Simulation summary

| compound | space group | theory | computed band gap [eV] | observed |
|---|---|---|---|---|
| tetragonal AuIr3La2Ge4 | #115 | HSE | 0.0 | - |
| orthorhombic AlZnMg2 | #38 | r²SCAN | 0.0 | - |
| monoclinic Zn2Pd2Mg | #12 | r²SCAN | 0.0 | - |
| triclinic C16H12N2S | #2 | HSE | 3.8 | - |
| monoclinic UPdSe4 | #10 | HSE | 0.2 | - |
| tetragonal RuCuAgF6 | #102 | HSE | 0.8 | - |
| monoclinic Al2GaSb3 | #9 | HSE | 1.6 | - |
| orthorhombic As3P | #63 | r²SCAN | 0.0 | - |
| trigonal Ga2Ni5Te4 | #164 | HSE | 0.0 | - |
| C11H8N2OPbS | P-1 | HSE | 3.1 | - |
| CsUCl4 | C2/c | HSE | 0.9 | - |
| rhombohedral Sn2ZnNi4Y | #166 | r²SCAN | 0.0 | - |
| monoclinic GaCuY4 | #15 | r²SCAN | 0.0 | - |
| C3H2K2O5 | P21/c | r²SCAN+rVV10 | 5.3 | - |
| tetragonal AlMn2Sc | #99 | r²SCAN | 0.0 | - |
| rhombohedral AlGaO3 | #155 | HSE | 6.0 | AlGaO3 (alloy, R-3c): band gap 6.45 eV (film, XPS energy-loss onset) |